DFT results

Within r2SCAN meta-GGA, diamond (carbon) (remark: without LO-TO splitting) is found to have a highest optical phonon frequency at Γ of 1323 cm-1. Measurements on it find a highest zone-centre phonon of 1331 cm⁻¹ (diamond, Raman).
Within SevenNet-l3i5 (machine-learned potential), lead titanium niobium oxide (Pb2TiNbO6) (P4/mmm, tetragonal) (remark: without LO-TO splitting) is found to have a highest optical phonon frequency at Γ of 547 cm-1.
An isolated sheet of diarsenic tritelluride (+1.5% uniaxial strain along a shortest lattice vector) was studied in PET-MAD-S 1.6+D3(BJ) (machine-learned potential) (remark: without LO-TO splitting), where its highest optical phonon frequency at Γ equals 210 cm-1.
Within r2SCAN+D3(BJ), ScHO2 (Cmc21) (at 2 GPa) (remark: without LO-TO splitting) is found to have a highest optical phonon frequency at Γ of 3120 cm-1.
Within r2SCAN meta-GGA, barium monoselenide (Fm-3m, cubic) (on the lattice of BaTe) (remark: without LO-TO splitting) is found to have a highest optical phonon frequency at Γ of 61 cm-1.
Within DFT (PBE), sulvanite copper tantalum sulfide (remark: without LO-TO splitting) is found to have a highest optical phonon frequency at Γ of 409 cm-1. As measured, Cu3TaS4 (P-43m) has a highest zone-centre phonon of 413 cm⁻¹ (nanostructure, Raman).
Within PET-OMat-S (machine-learned potential), cobalt iridium silicide (CoIr3Si4) (Pm, monoclinic) (remark: without LO-TO splitting) is found to have a highest optical phonon frequency at Γ of 457 cm-1.
Within MACE-MPA-0 (machine-learned potential), strontium copper aluminum oxide (SrCu2Al2O6) (I4/mcm, tetragonal) (remark: without LO-TO splitting) is found to have a highest optical phonon frequency at Γ of 926 cm-1.
Within PBE+D3(BJ), rhombohedral dibismuth triselenide (R-3m, rhombohedral) (remark: without LO-TO splitting) is found to have a highest optical phonon frequency at Γ of 179 cm-1. When Bi2Se3 (R-3m) is measured, the highest zone-centre phonon is 173 cm⁻¹ (Raman).
Within PET-OMat-S (machine-learned potential), CeMg intermetallic (Pm-3m, cubic) (remark: without LO-TO splitting) is found to have a highest optical phonon frequency at Γ of 217 cm-1.
SrAl2Ag (P4/mmm) was studied in DFT (PBEsol) (remark: without LO-TO splitting), where its highest optical phonon frequency at Γ equals 267 cm-1.
indium scandium aluminum oxide (InScAl2O6) (P21/c, monoclinic) (-1% biaxial strain in the (001) plane) was studied in PET-MAD-S 1.6 (machine-learned potential) (remark: without LO-TO splitting), where its highest optical phonon frequency at Γ equals 814 cm-1.
Within SevenNet-0 (machine-learned potential), zinc-blende gallium monophosphide (remark: without LO-TO splitting) is found to have a highest optical phonon frequency at Γ of 287 cm-1. As measured, it has a highest zone-centre phonon of 364.2 cm⁻¹ (far-infrared ellipsometry).
tantalum titanium silicide (Ta2TiSi6) (C222, orthorhombic) was studied in MACE-MPA-0 (machine-learned potential) (remark: without LO-TO splitting), where its highest optical phonon frequency at Γ equals 409 cm-1.
Within MACE-MPA-0+D3(BJ) (machine-learned potential), calcium zinc phosphide (CaZn2P2) (P-3m1, trigonal) (-1.5% biaxial strain in the (10-10) plane) (remark: without LO-TO splitting) is found to have a highest optical phonon frequency at Γ of 310 cm-1.
AlN (Fm-3m) (+2% uniaxial strain along [111], other dimensions held) was studied in SevenNet-l3i5 (machine-learned potential) (remark: without LO-TO splitting), where its highest optical phonon frequency at Γ equals 359 cm-1. Experimentally, AlN (F-43m) has a highest zone-centre phonon of 646 cm⁻¹ (film, infrared spectroscopic ellipsometry).